Calculated properties

Calculations on L12 Ni3Sn in Pm-3m with r2SCAN yield a volume per atom of 12.5 Å^3/atom. Measurements on it find a volume of 13.03 Å³/atom (diffraction).

Calculations on In2AgAsS2 in I-4m2 (pressure: 4 GPa) with r2SCAN yield a volume per atom of 24.4 Å^3/atom.

With r2SCAN-L, we obtain for AlGa2P2As in I-4m2 (-2.25% isotropic strain within the (001) plane) a volume per atom of 20.6 Å^3/atom.

With r2SCAN+D3(BJ), we obtain for ZrMo2O8 in C2/m a volume per atom of 14.7 Å^3/atom. In the lab, ZrMo2O8 (C2/c) shows a volume of 13.00 Å³/atom (diffraction).

With MACE-MPA-0 (machine-learned potential), we obtain for AgPd2W in P4/mmm (-0.75% isotropic strain within the (001) plane) a volume per atom of 15.9 Å^3/atom.

Calculations on sodium tetrahydrogallate in F-43m with PBEsol+D3(BJ) yield a volume per atom of 12.0 Å^3/atom. In experiments on NaGaH4 (Cmcm), the volume is 13.32 Å³/atom (diffraction).

With HSEsol+SOC, we obtain for SnAg2Au3 in R32 a volume per atom of 17.5 Å^3/atom.

Calculations on Ti2Mg2SrO7 in Imm2 (pressure: 4 GPa) with rigid-ion Morse (force field) (remark: doubtful) yield a volume per atom of 10.9 Å^3/atom.

With PBEsol, we obtain for Ag2SrS2 in I41/amd a volume per atom of 22.9 Å^3/atom.

With LDA, we obtain for CoSnO2 in P63/mmc a volume per atom of 11.9 Å^3/atom.

With HSEsol, we obtain for SnSi4 in C2/m a volume per atom of 22.2 Å^3/atom.

With r2SCAN+rVV10, we obtain for AlBN2 in Cm (+1% isotropic strain within the (100) plane) a volume per atom of 9.0 Å^3/atom.